B2NP(11-20) surface [R3m], film thickness 7.2 Å by DFT (PBE) → calculated smallest direct gap 0.829 eV
Bi2Sb4Te9, atomically thin sheet by r2SCAN meta-GGA → ionization potential 5.3 eV
ZnMgO2, (11-20) thin film, thickness ≈ 8 Å, indexed as {110} in the underlying cubic cell, Sn substituted for the outermost Zn by DFT (PBEsol) → mean distance to the nearest neighbour 1.952 Å, height between the outermost atoms 7.247 Å, distance from a replaced site to the nearest atom of the rest of the film 2.037 Å
barium zirconium trisulfide (BaZrS3) [P3m1], (11-20) facet, film thickness 4.5 Å by DFT (PBEsol) → ionization potential 5.4 eV
Ta2VScO8 [Imm2] by DFT (PBEsol) → volume 11 Å³/atom
Zn5Mg3S8 [Pm], zinc-site aluminum (Al_{Zn}) (site 5 of 5), 1 out of 10 by r2SCAN meta-GGA → lattice constant a 6.773 Å, lattice constant b 3.895 Å, lattice constant c 12.64 Å, mean distance from the doped site to its 4 nearest neighbours 2.302 Å, change in volume per atom 0.852 %
Pt2PbO4 [P-1], Ag substituting for Pt (site 3 of 4), 1 in 8 by DFT (PBEsol) → substitution energy 1.1 eV
SnHfSe4 [P-3m1], selenium-site iodine (I_{Se}) (next to 3 Hf), 1 out of 16 by r2SCAN+D3(BJ) → lattice constant a 3.793 Å, lattice constant c 12.59 Å, mean distance from the doped site to its 3 nearest neighbours 2.960 Å, change in volume per atom 1.570 %
HfZrBa2O6 [P4/mmm] by r2SCAN meta-GGA → volume 15 Å³/atom
PtRu [P-6m2] by r2SCAN meta-GGA → formation energy 0.1 eV/atom
sphalerite-type cadmium(II) selenide(110) surface, film thickness 10.7 Å by DFT (PBE) → electron affinity 4.2 eV [measured: CdSe (P63mc): electron affinity 4.95 eV (approximate value)]
Sb3N5(001) surface [Cmcm], film thickness 5.2 Å by DFT (PBEsol) → calculated band gap 0.0 eV
NbSeTe [Cm], neutral tellurium-site vacancy (V_{Te}) (site 1 of 3), supercell of 27 atoms by PBE+D3(BJ) → mean outward shift of the defect site's first shell of neighbours 0.085 Å, largest shift of a host atom 0.161 Å
Cd2AsCl [R3m], S substituting for As, under +2.4% of biaxial strain in the (0001) plane (on the ordered crystal's own axes), 12.5% S by DFT (PBEsol) → lattice constant a 4.509 Å, lattice constant c 19.85 Å, mean distance from the doped site to its 4 nearest neighbours 2.604 Å, change in volume per atom -0.655 %
SnGe2SiO8 [Cmm2] by PBE0@PBE → calculated widest gap near the Fermi level 4.381 eV, calculated gap between filled and empty levels 4.381 eV
rock-salt lead monotelluride(001) surface [Fm-3m], film thickness 6.6 Å by DFT (PBE) → electron affinity 3.3 eV [measured: PbTe (Fm-3m): electron affinity 4.6 eV]
FeMnCaAs2(100) surface [I-4m2], film thickness 3.8 Å by DFT (PBEsol) → mean distance to the nearest neighbour 2.442 Å
β-antimony dioxide(001) surface [C2/c], film thickness 9.1 Å by PBE+D3(BJ) (remark: doubtful: it includes the strain energy of another functional's geometry) → surface energy 1.6 J/m2
ZnBa2O3(001) surface [C2/c], film thickness 18.7 Å by DFT-LDA → ionization potential 3.8 eV
TaTi2LaO8 [I-4m2] by r2SCAN meta-GGA → calculated smallest direct gap 3.083 eV
chalcopyrite zinc tin antimonide(110) surface, film thickness 8.8 Å by SCAN (remark: doubtful: it includes the strain energy of another functional's geometry) → surface energy 0.6 J/m2
C40 TaSi2 [P6422] by DFT (PBE) → density of states within about 0.2 eV of the Fermi level 0.365 states/eV per atom
Sb4S3Se3 [Pmc21] by PBE0@PBE → calculated band gap 2.0 eV [measured: Sb4S3Se3 (alloy, Pnma): band gap 1.33 eV (nanostructure, optical absorption)]
beta-AlGaO3(100) surface, film thickness 11.8 Å by LAK → ionization potential 7.2 eV
VTi2N3 [I4/mmm] by PET-OMat-S (machine-learned potential) → elastic constant C44 118.4 GPa, Poisson's ratio (Hill average) 0.255, longitudinal speed of sound in a polycrystal 9.107 km/s, transverse speed of sound in a polycrystal 5.221 km/s, elastic Debye temperature 819.4 K
NaKTe(001) surface [Pnma], film thickness 18.5 Å by rev-vdW-DF2 (remark: doubtful: it includes the strain energy of another functional's geometry) → surface energy 0.4 J/m2
titanium trisulphide (TiS3) [P21/m] by PBE+D3(BJ) → lattice constant a 4.898 Å, lattice constant b 3.373 Å, lattice constant c 8.668 Å, density 3.366 g/cm³, mean distance to the nearest neighbour 2.247 Å, β of the conventional cell 97.13 ° [measured: a = 4.968, b = 3.401, c = 8.81 Å (295 K, powder X-ray diffraction, on the paper's own axes), density 3.25 g/cm³ (x-ray)]
elemental silicon-III(110) surface, 7.1 Å layer with hydrogen surface passivation by DFT (PBEsol) → calculated band gap 1.1 eV [measured: bulk Si (BC8, Ia-3): band gap 0.03 eV (direct)]
2H-molybdenum(IV) selenide [P63/mmc], neutral interstitial molybdenum (Mo_{i}), 24-atom cell, Se-rich growth conditions by MACE-MPA-0 (machine-learned potential) (remark: doubtful: it includes the strain energy of another functional's geometry) → formation energy 4.2 eV
GaIn2As2Sb(010) surface [Imm2], film thickness 19.3 Å by r2SCAN meta-GGA → surface energy 0.6 J/m2
InBNSb [R3m], (11-20) surface, 7.2 Å film by r2SCAN meta-GGA → work function 4.5 eV
AuSrSi3 [I4mm], gold-site zinc (Zn_{Au}), 1 out of 5 by r2SCAN meta-GGA → density of states within about 0.4 eV of the Fermi level 0.235 states/eV per atom